Simulation summary

[DFT (r2SCAN)] tetragonal Hf3Co2Cu in P4/mmm: net spin moment = 0.2 μB per atom
[DFT (r2SCAN)] Na2PdP2O7 in C2/c: shear modulus G = 26.4 GPa, modulus of elasticity = 66.9 GPa, lateral contraction ratio ν = 0.27, density = 3.50 g/cm³, inverse volume compressibility = 45.0 GPa, universal anisotropy index (5G_V/GR + KV/KR − 6) = 1.6
[DFT (r2SCAN)] TiMnCu4Al2 in P4/mmm: interband ε2 at 0.5 eV = 36, interband ε2 at 0.75 eV = 25, interband ε2 at 1 eV = 23, interband ε2 at 1.25 eV = 25, interband ε2 at 1.5 eV = 22, interband ε2 at 2 eV = 16
[DFT (r2SCAN)] CuTi3S6 in R-3: unscreened intraband plasma energy = 2.37 eV, minimum principal-axis bare plasma energy ħω_p,min = 1.46 eV, energy of the lowest-lying plasmon = 20.62 eV, fraction of incident sunlight absorbed by an opaque specimen = 62 %, luminous transmittance T_lum for a 10 nm thin film = 42 %, hyperbolic bandwidth = 0.05 eV
[r²SCAN+rVV10] triclinic C3H10N10O in P-1: computed band gap = 2.7 eV
[DFT (r2SCAN)] orthorhombic AgInHfS4 in Imma: second-order elastic constant C44 = 30.2 GPa, second-order elastic constant C55 = 30.8 GPa, second-order elastic constant C66 = 11.4 GPa
[r²SCAN shifted to the HSE06 gap] Rb3Sr(PO4)2 in C2/m: computed onset energy in excess of the band gap Eg = 0.01 eV, direct absorption edge (α = 10 μm⁻¹) = 1.21 eV, absorption coefficient at 589 nm from direct transitions = 0.00 per μm, photovoltaic efficiency limit of a 0.5 μm film from direct optical transitions = 20.8 %
[DFT (r2SCAN)] monoclinic ZrCr5P3 in P21/m: plasma frequency ωp = 1.47 eV, root-mean-square Fermi velocity = 1.59 ×10⁵ m/s, figure of merit ρ0λ = 40.2 ×10⁻¹⁶ Ω m², smallest intraband plasma frequency = 0.81 eV, max. plasma freq. = 1.81 eV, ρλ product along the best axis = 27.0 ×10⁻¹⁶ Ω m²
[DFT (r2SCAN)] rhombohedral Y8NSe4S3 in R-3m: bulk elastic modulus = 92 GPa
[DFT (r2SCAN)] orthorhombic LaPd10Pt2 in Fmmm: Pt 5d electron count per atom (filled states) = 8.9, centroid of the occupied Pt 5d PDOS (EF = 0) = -3.37 eV
[r²SCAN+U] orthorhombic Sr2Pb2CuFeO6 in Pnc2: average volume per atom = 16 Å³/atom [experiment: volume = 15.34 Å³/atom (diffraction)]
[DFT (r2SCAN)] tetragonal MoZn5Al8 in I-4m2: interband ε2 at 0.5 eV = 72, interband ε2 at 0.75 eV = 48, interband ε2 at 1 eV = 47, interband ε2 at 1.25 eV = 50, interband ε2 at 1.5 eV = 40, interband ε2 at 2 eV = 39